MgCo₄O₈ (R3m) | WC | maximum local spin moment 2.527 Bohr magnetons
gold (Cmcm) | PBE | volume per atom 18.0 Å^3/atom [measured: Au (Fm-3m): volume = 16.96 Å³/atom (diffraction)]
Tl₃BrI₂ (P4/mmm) | PBEsol | CBM effective mass 0.28 m₀
ZrMn₂ (Fd3̄m), on the lattice of ZrZn2 | LDA (VWN) | calculated Eg 0.00 eV